Task: estimate the DFT (r2SCAN) result for Al4B2P5Sb (P3m1).
Answer: volume 19 Å³ per atom

Task: estimate the PET-MAD-S 1.6 (machine-learned potential) result for güggenite (Cu₂MgO₃).
Answer: volume 10 Å³ per atom
When Cu2MgO3 (Pmmn) is measured, the volume is 9.94 Å³/atom (diffraction).